{"formula": "CsBiSTe", "sg": "R3m, rhombohedral", "xc": "GW (G0W0 from r2SCAN)", "computed lowest direct bandgap [eV]": 2.233}
{"formula": "InAlAsSb", "sg": "P222₁, orthorhombic", "xc": "DFT-HSE06", "computed lowest direct bandgap [eV]": 0.838}
{"formula": "SrO", "sg": "P6₃/mmc, hexagonal", "case": "started as wurtzite", "xc": "DSH", "computed lowest direct bandgap [eV]": 5.804, "experiment": "SrO (NaCl structure, Fm-3m): smallest direct gap 5.79 eV (2 K, at X)"}
{"formula": "CdZnPb₂SbP₃", "sg": "P1, triclinic", "case": "at 8 GPa", "xc": "DFT-HSE06", "computed lowest direct bandgap [eV]": 0.388}
{"formula": "BaMgF₄", "sg": "Cmcm, orthorhombic", "xc": "RS-DDH", "computed lowest direct bandgap [eV]": 12.02, "experiment": "BaMgF4 (Cmc21): optical gap 9.5 eV (absorption onset from transmission and excitation spectra)"}
{"formula": "rock-salt YN", "sg": "Fm3̄m, cubic", "case": "+1.5% biaxial strain in the (001) plane, other dimensions held", "xc": "HISS", "computed lowest direct bandgap [eV]": 2.156, "E_strained − E_unstrained [meV/atom]": 8.579, "half-trace of the in-plane stress tensor (compression negative) [GPa]": 6.063, "experiment": "unstrained YN (Fm-3m): smallest direct gap 1.45 eV (powder, optical absorption edge)"}
{"formula": "CdPbS2", "sg": "R3m", "case": "on the lattice of CdHgS2", "xc": "vdW-DF-C09", "computed lowest direct bandgap [eV]": 1.268}
{"formula": "RbLi2PBr6", "sg": "R-3", "xc": "DFT-HSE06", "computed lowest direct bandgap [eV]": 3.711}